DFT results

Within PBEsol, N2OSiTi (space group #9) is found to have an a-axis length of 9.543 Å, a b lattice parameter of 5.806 Å, a unit cell dimension c of 5.086 Å, a ρ_calc of 2.828 g/cm3, a ⟨d_NN⟩ of 1.710 Å and a β (conventional cell) of 90.10 deg.

Within PBE+D3(BJ), F8SbTa (space group #65) is found to have an a-axis length of 5.629 Å, a b lattice parameter of 7.268 Å, a unit cell dimension c of 7.166 Å, a ρ_calc of 5.151 g/cm3 and a ⟨d_NN⟩ of 1.965 Å.

Within r2SCAN, Pt2RuSi8Ti (space group #10) (at 4 GPa) is found to have an a-axis length of 6.482 Å, a b lattice parameter of 3.817 Å, a unit cell dimension c of 7.739 Å, a ρ_calc of 6.891 g/cm3, a ⟨d_NN⟩ of 2.473 Å and a mean distance between the platinum site and the 8 closest atoms of 2.488 Å.

Within LDA, a sheet of CIY (+1.5% uniaxial strain in its plane, at right angles to a shortest lattice vector) is found to have an a-axis length of 3.803 Å, a b lattice parameter of 7.223 Å, a ⟨d_NN⟩ of 2.228 Å, a thickness d from the bottommost to the topmost atom of 6.811 Å, a distance from carbon to the closest atom in its first coordination shell of 1.319 Å and a longest C bond length in the first coordination shell of 1.319 Å.

CdPbSSe (space group #186) (-0.75% uniaxial strain along [0001]) was studied in PBE, where its a-axis length equals 4.191 Å, its unit cell dimension c equals 15.54 Å, its ρ_calc equals 6.050 g/cm3, its ⟨d_NN⟩ equals 2.691 Å, its distance from cadmium to the closest atom in its first coordination shell equals 2.588 Å and its longest Cd bond length in the first coordination shell equals 2.710 Å.

InGa2Al5N8 (space group P-42m) (-1.5% biaxial strain in the (001) plane) was studied in PBE, where its a-axis length equals 4.453 Å, its unit cell dimension c equals 9.158 Å, its ρ_calc equals 4.584 g/cm3, its ⟨d_NN⟩ equals 1.924 Å, its distance from aluminum to the closest atom in its first coordination shell equals 1.897 Å and its longest Al bond length in the first coordination shell equals 1.909 Å.

CO4Sn (space group #9) (+1% biaxial strain in the (001) plane) was studied in PBEsol, where its a-axis length equals 8.044 Å, its b lattice parameter equals 4.953 Å, its unit cell dimension c equals 7.683 Å, its ρ_calc equals 4.453 g/cm3, its ⟨d_NN⟩ equals 1.486 Å and its distance from carbon to the closest atom in its first coordination shell equals 1.369 Å.

Cd3SeTe2 (space group #156) (at 4.5 GPa) was studied in LDA, where its a-axis length equals 4.341 Å, its unit cell dimension c equals 10.61 Å, its ρ_calc equals 6.442 g/cm3, its ⟨d_NN⟩ equals 2.629 Å, its distance from tellurium to the closest atom in its first coordination shell equals 2.691 Å and its longest Te bond length in the first coordination shell equals 2.717 Å.

disodium peroxide (NaO) (space group #71) (-2.4% biaxial strain in the (010) plane) was studied in PBE, where its a-axis length equals 3.536 Å, its b lattice parameter equals 4.977 Å, its unit cell dimension c equals 5.996 Å, its ρ_calc equals 2.454 g/cm3, its ⟨d_NN⟩ equals 1.946 Å and its distance from oxygen to the closest atom in its first coordination shell equals 1.540 Å. Measurements on unstrained NaO (hexagonal, P-62m) find a density of 2.6 g/cm³.

Within PBE, C2SiTi (space group #156) (-0.8% uniaxial strain along [1-100]) is found to have an a-axis length of 3.194 Å, a unit cell dimension c of 10.62 Å, a ρ_calc of 3.521 g/cm3, a ⟨d_NN⟩ of 1.938 Å, a distance from titanium to the closest atom in its first coordination shell of 1.988 Å and a longest Ti bond length in the first coordination shell of 2.097 Å.

demicheleite-(Cl) (bismuth thiochloride) (space group #62) (+1.5% uniaxial strain along [001]) was studied in PBE+D3(BJ), where its a-axis length equals 7.718 Å, its b lattice parameter equals 3.978 Å, its unit cell dimension c equals 9.927 Å, its ρ_calc equals 6.026 g/cm3, its ⟨d_NN⟩ equals 2.731 Å and its distance from sulfur to the closest atom in its first coordination shell equals 2.636 Å. Experiment gives BiSCl (Pnma) a = 7.7, b = 4, c = 9.87 Å (diffraction, on the paper's own axes). Experiment gives unstrained BiSCl (Pnma) a density of 6.04 g/cm³ (298 K, X-ray).

Li2TaNbO6 (space group C2) (+1% biaxial strain in the (100) plane) was studied in PBEsol, where its a-axis length equals 5.024 Å, its b lattice parameter equals 9.691 Å, its unit cell dimension c equals 5.095 Å, its ρ_calc equals 5.247 g/cm3, its ⟨d_NN⟩ equals 1.975 Å and its distance from tantalum to the closest atom in its first coordination shell equals 1.956 Å.